[vdW-DF2] cubic Laves phase V2Hf: a-axis length = 7.430 Å; vs experiment: a = 7.4 Å (C15 Laves, 298 K)
[vdW-DF3-opt2] Zr5Ge3 [P63/mcm]: total magnetic moment per atom = 0.0 μB per atom
[PBE] chalcopyrite ZnSnAs2 [I-42d]: a-axis length = 5.938 Å, lattice parameter c = 11.919 Å; vs experiment: a = 5.851, c = 11.704 Å (chalcopyrite, 298 K)
[PBE0] zabuyelite (dilithium carbonate) [C2/c, monoclinic]: ε(0) = 5; vs experiment: static permittivity 4.9 (monoclinic, at 166 kHz)
[r2SCANh] spinel cadmium selenochromite [Fd-3m, cubic]: theoretical minimum direct energy gap = 1.72 eV; vs experiment: band gap 1.16 eV (20 K)
[AM05] KF (potassium fluoride) [Fm-3m, cubic]: Γ-point TO mode frequency = 162 1/cm; vs experiment: zone-centre TO phonon 190 cm⁻¹ (cubic)
[HSE06+D3] tetragonal tungsten silicide: G_iso = 237 GPa, E (polycrystalline average) = 548 GPa, polycrystalline Poisson's ratio ν = 0.155, second-order elastic constant C11 = 509 GPa, second-order elastic constant C12 = 140 GPa, second-order elastic constant C13 = 108 GPa; vs experiment: shear modulus 204 GPa, Young's modulus 468 GPa, Poisson's ratio 0.14, C11 442.8 GPa, C12 121.7 GPa, C13 81 GPa
[optB88-vdW] K2SiO3 [P21/c]: mean atomic volume = 17 A^3/atom; vs experiment: volume 16.80 Å³/atom (diffraction)